Computed values

* beta-cristobalite SiO<sub>2</sub> [I-42d, No. 122], (001) biaxial strain, ε = -1.5%: PBEsol mean atomic volume 14.8 Å^3/atom [experiment: unstrained SiO2 (P3121): volume 12.58 Å³/atom (diffraction)]